{"compound": "cubic antiperovskite Ca3SnO", "system": "+1.5% (111) biaxial strain", "method": "HSE06", "lattice parameter along the a axis [Å]": 4.869, "ρ_calc [g/cm^3]": 3.669, "mean nearest-neighbour distance [Å]": 2.631, "minimum first-shell distance around Sn [Å]": 3.420, "first-shell Sn bond distance (max.) [Å]": 3.465, "strain along the (111) plane normal [%]": -0.465, "expt.": "unstrained Ca3SnO (Pm-3m): a = 4.827 Å (single crystal, 295 K, single-crystal X-ray diffraction)"}